K2CdAu4S4 (Ibam): theory against experiment

Volume. Calculations give 25.01 Å³/atom with r2SCAN, 26.05 Å³/atom with PBE, 24.22 Å³/atom with vdW-DF-cx and 25.12 Å³/atom with PET-MAD-S 1.6 (machine-learned potential). Measurements give 24.60 Å³/atom (diffraction).